Calculated properties

Crystal	Symmetry	Functional	Remark	Formation energy from the elements [eV/atom]	expt.
NiCuSb2	P-3m1	PBEsol	-	-0.2	-
HfTi3Al2	P-3m1	r²SCAN+SOC	-	-0.4	-
LaRuIrB2	I-4m2	r2SCAN	-	-0.7	-
BaPdCuGa	R3m	WC	doubtful: it includes the strain energy of another functional's geometry	-0.4	-
VCo3Se4	P-43m	PET-OMat-S (machine-learned potential)	-	-0.3	-
Fe5Co3B8	Pmm2	r2SCAN	doubtful: it includes the strain energy of another functional's geometry	-0.2	-
Yb4H4BrCl3	I4mm	TPSS	doubtful: it includes the strain energy of another functional's geometry	-1.6	-
Cu2GeS2Se	Imm2	r2SCAN	-	-0.4	-
ordered Sr0.375Ca0.625	R-3m	r²SCAN+SOC	-	0.0	-
TiNiP	Pnma	PBEsol	-	-1.2	-
Rh2Pt3	I4/mmm	PET-OMat-S (machine-learned potential)	-	0.0	-
Sn3Si6C	Imm2	LDA	doubtful: it includes the strain energy of another functional's geometry	0.4	-
CuNi3V4O14	P1	PBEsol	doubtful	-1.7	-
CeTi2O6	P-31m	SevenNet-l3i5 (machine-learned potential)	-	-3.2	CeTi2O6 (C2/m): formation enthalpy = -2949 kJ/mol (298 K, oxide melt drop solution calorimetry)
LaBiO2Se	P21/m	r2SCAN	-	-2.2	-
La3Ag2Al7	R-3m	r²SCAN+rVV10	doubtful: it includes the strain energy of another functional's geometry	-0.5	-